chalcopyrite AgAlSe2: calculated and measured properties

### Density
| source | value | notes |
|---|---|---|
| DFT-PBE | 4.81 g/cm³ | calculated |
| r²SCAN+D4 | 5 g/cm³ | calculated |
| HSEsol | 5.07 g/cm³ | calculated |
| r²SCAN+rVV10 | 5.01 g/cm³ | calculated |
| DFT-HSE06 | 4.9 g/cm³ | calculated |
| HSE06+D3 | 5.14 g/cm³ | calculated |
| DFT-PBEsol | 5.048 g/cm³ | calculated |
| DFT-r2SCAN | 4.94 g/cm³ | calculated |
| r²SCANh | 4.95 g/cm³ | calculated |
| measured | 5.07 g/cm³ | chalcopyrite, X-ray |
| measured | 4.99 g/cm³ | chalcopyrite, 298 K |

### Band gap
| source | value | notes |
|---|---|---|
| BEEF-vdW | 1.24 eV | calculated |
| r²SCANh, on the r²SCAN structure | 2.38 eV | calculated |
| GW (G0W0@r²SCAN) | 2.60 eV | calculated |
| DFT (LDA) | 1.01 eV | calculated |
| DFT-PBEsol | 1.08 eV | calculated |
| G0W0@r²SCAN, on the r²SCAN structure | 2.60 eV | calculated |
| PBE0 | 2.67 eV | calculated |
| rMS-RPBEl | 1.52 eV | calculated |
| r²SCAN+SOC | 1.75 eV | calculated |
| DFT-HSE06 | 2.32 eV | calculated |
| RPBE+D3 | 1.39 eV | calculated |
| DFT-r2SCAN | 1.78 eV | calculated |
| vdW-DF3-opt2 | 1.05 eV | calculated |
| GW (G0W0@HSE06) | 2.71 eV | calculated |
| measured | 2.55 eV | - |

### Lattice constant a
| source | value | notes |
|---|---|---|
| DFT-r2SCAN | 6.002 Å | calculated |
| vdW-DF2 | 6.231 Å | calculated |
| r²SCAN0 | 6.003 Å | calculated |
| DFT (LDA) | 5.827 Å | calculated |
| DFT-PBEsol | 5.908 Å | calculated |
| PBE0 | 6.01 Å | calculated |
| revTPSS | 6 Å | calculated |
| DFT-HSE06 | 6.007 Å | calculated |
| revPBE | 6.098 Å | calculated |
| DFT-PBE | 6.028 Å | calculated |
| optB88-vdW | 6.035 Å | calculated |
| rev-vdW-DF2 | 5.997 Å | calculated |
| r²SCAN+rVV10 | 5.978 Å | calculated |
| optB86b-vdW | 5.995 Å | calculated |
| measured | 5.968 Å | chalcopyrite, 298 K |
| measured | 5.96 Å | chalcopyrite, 300 K |
| measured | 5.95 Å | chalcopyrite |
| measured | 5.956 Å | diffraction |

### Lattice constant c
| source | value | notes |
|---|---|---|
| DFT-HSE06 | 10.97 Å | calculated |
| PBE0 | 10.97 Å | calculated |
| OFR2 | 10.94 Å | calculated |
| DFT-r2SCAN | 10.93 Å | calculated |
| MS2 | 10.95 Å | calculated |
| DFT (LDA) | 10.98 Å | calculated |
| vdW-DF3-opt2 | 11 Å | calculated |
| DFT-PBEsol | 11.04 Å | calculated |
| DFT-PBE | 11.12 Å | calculated |
| SCAN | 10.93 Å | calculated |
| r²SCAN-L | 10.85 Å | calculated |
| rev-vdW-DF2 | 11.01 Å | calculated |
| r²SCANh | 10.92 Å | calculated |
| r²SCAN+rVV10 | 10.87 Å | calculated |
| measured | 10.76 Å | chalcopyrite, 298 K |
| measured | 10.77 Å | chalcopyrite, 298 K |
| measured | 10.71 Å | experiment |
| measured | 10.74 Å | chalcopyrite |

### Volume
| source | value | notes |
|---|---|---|
| DFT-HSE06 | 24.74 Å³/atom | calculated |
| PBE+D3(BJ) | 24.73 Å³/atom | calculated |
| DFT-PBEsol | 24.08 Å³/atom | calculated |
| DFT-r2SCAN | 24.61 Å³/atom | calculated |
| GAM | 26.71 Å³/atom | calculated |
| DFT-PBE | 25.26 Å³/atom | calculated |
| vdW-DF2 | 27.28 Å³/atom | calculated |
| MS0 | 24.55 Å³/atom | calculated |
| DFT (LDA) | 23.42 Å³/atom | calculated |
| LAK | 25.8 Å³/atom | calculated |
| PET-OMat-S (machine-learned potential) | 25.28 Å³/atom | calculated |
| SCAN | 24.35 Å³/atom | calculated |
| AM05 | 24.29 Å³/atom | calculated |
| PBE0 | 24.77 Å³/atom | calculated |
| measured | 23.83 Å³/atom | diffraction |